Computed values

With r2SCAN meta-GGA, we obtain for tetragonal barium tungstate a lattice parameter along the a axis of 5.653 Å, a unit cell dimension c of 12.66 Å, a ρ of 6.323 g/cc, an average nearest-neighbor distance ⟨dNN⟩ of 1.952 Å and a shortest nearest-neighbor distance of 1.794 Å. Experiment gives it a = 5.614, c = 12.715 Å (tetragonal) and a density of 6.4 g/cm³ (tetragonal).
With r2SCAN meta-GGA, we obtain for Ag2ZnGeS4 (Pmn21) a lattice parameter along the a axis of 7.451 Å, a cell parameter along the b axis of 7.088 Å and a unit cell dimension c of 6.503 Å.
Calculations on Mn substituting for V in VCo7 (Fm-3m) (1 in 4) with r2SCAN meta-GGA (remark: doubtful) yield a lattice parameter along the a axis of 7.079 Å, an average distance from the impurity site to the 12 nearest atoms of 2.525 Å and a volume change per atom of 0.730 %.
With r2SCAN meta-GGA, we obtain for a substitutional Pd impurity at the Sn site in L12 Pt₃Sn (site fraction 1/8) a lattice parameter along the a axis of 4.013 Å, an average distance from the impurity site to the 12 nearest atoms of 2.831 Å and a volume change per atom of -0.905 %.
Calculations on a substitutional Mo impurity at the vanadium site in Ga₂O₄V (Imma, #74) (site fraction 1/4) with r2SCAN meta-GGA yield a lattice parameter along the a axis of 5.761 Å, a cell parameter along the b axis of 6.070 Å, a unit cell dimension c of 8.520 Å, an average distance from the impurity site to the 6 nearest atoms of 2.122 Å and a volume change per atom of 2.199 %.
Calculations on Fe6AlSn (P4/mmm) with DFT (PBEsol) yield a lattice parameter along the a axis of 4.046 Å and a unit cell dimension c of 5.918 Å.
With r2SCAN meta-GGA, we obtain for a substitutional As impurity at the Sb site in Ge₂Nb₅Sb (Fmmm, #69) (site fraction 1/4) a lattice parameter along the a axis of 9.590 Å, a cell parameter along the b axis of 9.591 Å, a unit cell dimension c of 12.10 Å, an average distance from the impurity site to the 10 nearest atoms of 2.805 Å and a volume change per atom of -1.263 %.
With r2SCAN meta-GGA, we obtain for a substitutional Zn impurity at the Al site (site 3 of 4) in Al₄Co₂Ni₃Ti (P4mm, #99) (site fraction 1/16) a lattice parameter along the a axis of 2.832 Å, a unit cell dimension c of 14.77 Å, an average distance from the impurity site to the 8 nearest atoms of 2.486 Å and a volume change per atom of -0.065 %.
Calculations on As₈Te₃ (C2/m, #12) with r2SCAN+D3(BJ) yield a lattice parameter along the a axis of 6.725 Å, a cell parameter along the b axis of 3.882 Å and a unit cell dimension c of 20.47 Å.
Calculations on Pt3B (P6322) with r2SCAN meta-GGA yield a lattice parameter along the a axis of 5.045 Å and a unit cell dimension c of 4.971 Å.
With DFT (PBEsol), we obtain for a (100) film of LaPdGe2Si (about 11 Å thick (on the ordered crystal's own axes)) a lattice parameter along the a axis of 4.438 Å, a cell parameter along the b axis of 9.691 Å, an average nearest-neighbor distance ⟨dNN⟩ of 2.578 Å and a thickness between the outermost atoms of 9.167 Å.
Calculations on GeMgSr (Pnma, #62) with r2SCAN meta-GGA yield a lattice parameter along the a axis of 7.841 Å, a cell parameter along the b axis of 4.608 Å, a unit cell dimension c of 8.558 Å, a ρ of 3.965 g/cc, an average nearest-neighbor distance ⟨dNN⟩ of 2.952 Å and a shortest nearest-neighbor distance of 2.801 Å. In experiments on it, a = 7.8, b = 4.56, c = 8.55 Å (on the paper's own axes).
Calculations on a substitutional O impurity at the N site (site 1 of 5) in Hf₂N₅TiV₂ (R3m, #160) (site fraction 1/20) with DFT (PBEsol) yield a lattice parameter along the a axis of 3.061 Å, a unit cell dimension c of 36.53 Å, an average distance from the impurity site to the 6 nearest atoms of 2.261 Å and a volume change per atom of 0.420 %.
With r2SCAN meta-GGA, we obtain for a substitutional Hg impurity at the Al site in AlLa₂Ni₄P₃ (P-4m2, #115) (site fraction 1/4) a lattice parameter along the a axis of 4.050 Å, a unit cell dimension c of 9.657 Å, an average distance from the impurity site to the 4 nearest atoms of 2.493 Å and a volume change per atom of 1.367 %.
With r2SCAN meta-GGA, we obtain for a substitutional Ga impurity at the Au site (7-fold site) in Au₄SbSn₂ (P2₁/m, #11) (site fraction 1/16) a lattice parameter along the a axis of 6.475 Å, a cell parameter along the b axis of 5.695 Å, a unit cell dimension c of 8.687 Å, an average distance from the impurity site to the 7 nearest atoms of 2.873 Å and a volume change per atom of -0.003 %.
With r2SCAN meta-GGA, we obtain for CuPSiZr (P4/nmm, #129) a lattice parameter along the a axis of 3.578 Å and a unit cell dimension c of 9.505 Å. In the lab, it shows a = 3.567, c = 9.446 Å.
Calculations on Ti substituting for Hf in ScHfZr6 (Amm2) (1 in 4) with r2SCAN meta-GGA yield a lattice parameter along the a axis of 5.112 Å, a cell parameter along the b axis of 6.489 Å, a unit cell dimension c of 11.21 Å, an average distance from the impurity site to the 12 nearest atoms of 3.175 Å and a volume change per atom of -0.649 %.
Calculations on As₅Ga₆Sb (P3m1, #156) with r2SCAN meta-GGA yield a lattice parameter along the a axis of 4.050 Å and a unit cell dimension c of 20.06 Å.
With DFT (PBEsol), we obtain for a slab cut parallel to the (010) plane of silver(II,III) oxide (Ag₃O₄) (thickness ≈ 9 Å) a lattice parameter along the a axis of 3.611 Å, a cell parameter along the b axis of 5.620 Å, an average nearest-neighbor distance ⟨dNN⟩ of 2.000 Å and a thickness between the outermost atoms of 7.829 Å.
With r2SCAN meta-GGA, we obtain for CoNi2Si6 (C2/m) a lattice parameter along the a axis of 5.337 Å, a cell parameter along the b axis of 5.339 Å and a unit cell dimension c of 8.455 Å.
With r2SCAN meta-GGA, we obtain for a substitutional Zr impurity at the Hf site in CHfN₃Ti₃ (Pm-3m, #221) (site fraction 1/4) a lattice parameter along the a axis of 4.348 Å, an average distance from the impurity site to the 6 nearest atoms of 2.192 Å and a volume change per atom of 0.328 %.
With r2SCAN meta-GGA, we obtain for a substitutional Bi impurity at the Si site in barium disilicide (BaSi₂) (P4₃32, #212) (site fraction 1/32) a lattice parameter along the a axis of 6.784 Å, an average distance from the impurity site to the 3 nearest atoms of 2.798 Å and a volume change per atom of 2.096 %.
Calculations on a substitutional Pd impurity at the Cu site in CaCu₂Ga₃ (P6/mmm, #191) (site fraction 1/12) with r2SCAN meta-GGA yield a lattice parameter along the a axis of 5.325 Å, a unit cell dimension c of 4.065 Å, an average distance from the impurity site to the 6 nearest atoms of 2.582 Å and a volume change per atom of 0.691 %.
With r2SCAN meta-GGA, we obtain for Li substituting for Si (next to 4 Si and 4 Zr) in ZrSi2 (C2/c) (1 in 20) a lattice parameter along the a axis of 3.713 Å, a cell parameter along the b axis of 14.75 Å, a unit cell dimension c of 3.676 Å, an average distance from the impurity site to the 8 nearest atoms of 2.759 Å and a volume change per atom of 0.151 %.